Computed values

- WZ InP: HSE06@PBE calculated smallest valence-to-conduction band gap at the same k-point 1.299 eV; vs experiment: InP (P63mc): band gap 1.42 eV (nanostructure, 300 K, photoluminescence)
- Pt2Si (space group P31m, No. 157), neutral Pt vacancy (11-fold site), supercell of 27 atoms: PBEsol electronic density of states near the Fermi level (within about 0.4 eV) 0.192 states/eV per atom
- Cu2MoTi (space group Pmn21, No. 31), (100) surface plane, film 6.6 angstroms in thickness: PBEsol (remark: doubtful: it includes the strain energy of another functional's geometry) E_surf 2.22 J m⁻²
- SnGeSi2C4 (space group Pm, No. 6): PET-MAD-S 1.6 (machine-learned potential) excess enthalpy over a mechanical mixture of R3m SnSiC2 and R3m GeSiC2 23.81 meV atom⁻¹
- CoFe4 (space group C2/m, No. 12): r2SCAN (remark: doubtful) electronic density of states near the Fermi level (within about 0.2 eV) 1.553 states/eV per atom
- BiSb3Te6, neutral Te vacancy (site 5 of 6) in a sheet, supercell of 20 atoms: PBEsol thickness between the outermost atoms 7.338 Å, average displacement of first-nearest-neighbor atoms away from the defect site -0.086 Å, largest atomic shift in the host crystal 0.244 Å
- In2NAs (space group R3m, No. 160), Hg-on-In substitution (3-fold site), substituted fraction x = 1/14: PBEsol substitution energy 1.07 eV
- CoIrSi2 (space group Pmc21, No. 26): PBE formation energy per atom -0.62 eV/atom
- SnHfS4 (space group Imma, No. 74): PET-MAD-S 1.6 (machine-learned potential) formation energy per atom -1.14 eV/atom
- Mo2Pt3Au3 (space group P4mm): PBEsol electronic density of states near the Fermi level (within about 0.4 eV) 1.551 states/eV per atom
- InScGeSiO7 (space group P1, No. 1): PBEsol electron effective mass m* 0.43 m_0
- GaAl2Sb2As (space group Imm2), (100) surface, 4.3 Å film: PBE+D3 (remark: doubtful: it includes the strain energy of another functional's geometry) E_surf 0.62 J m⁻²